ScMn6Sn6 (space group P6/mmm, #191) was studied in r2SCAN (remark: the magnetic order is undecided), where its largest atom-resolved magnetic moment equals 3.57 μ_B, its saturation magnetization equals 0.00 T, its abs(P(E_F)) equals 0.00 % and its energy advantage of parallel spin alignment over the best alternative arrangement equals -4 meV per magnetic atom. As measured, it has an ordered moment of 2.15 μB (for Mn, roughly, at 2 K, by neutron diffraction).
Within r2SCAN, Nb2B (space group I4/m, #87) is found to have a formation enthalpy of -0.53 eV/atom.
Within r2SCAN, Cs2CrF5 (space group P4/mmm) is found to have a volume of 21.7 A^3/atom.
rhombohedral antimony telluride (space group R-3m, #166) was studied in r²SCAN+D4, where its formation enthalpy equals -0.13 eV/atom. As measured, it has a formation enthalpy of -56.5 kJ/mol (rhombohedral, 298 K).
Within r²SCAN+rVV10, SrHf4N6 (space group Cmcm, #63) is found to have a volume of 12.9 A^3/atom.
The (11-2) face of Li5PSe4Cl2 (space group Cm, #8) was studied in r²SCAN+rVV10, where its γ_surf equals 0.42 J m-2.
Within rev-vdW-DF2, Na3Ba2Cu2 (space group R-3m, #166) is found to have a calculated E_g of 0.00 eV.
The (103) face of CuHg2GaS4 (space group I-4, #82) was studied in r2SCAN, where its γ_surf equals 0.43 J m-2.
tricesium monoxide (space group P6_3/mcm, #193) was studied in rev-vdW-DF2, where its density equals 2.99 g/cm³, its decomposition energy (negative if stable) equals -8 meV per atom and its density of states at the Fermi level equals 0.50 per eV per atom.
The (130) surface of InAlN2 (space group Pmc21) was studied in r2SCAN, where its γ_surf equals 1.86 J m-2.
Fe3Ge (space group Pm-3m, #221) was studied in r²SCAN+DMFT at 600 K with a fixed double counting, paramagnetic, with an assumed rate for phonons, where its ρ_DMFT(600 K) equals 109 micro-ohm cm and its DMFT Seebeck coefficient at 600 K equals -3.8 μV/K.
Within r²SCAN+rVV10, cadmium indium selenide (space group I-42m, #121) is found to have an ε(0) of 10.3.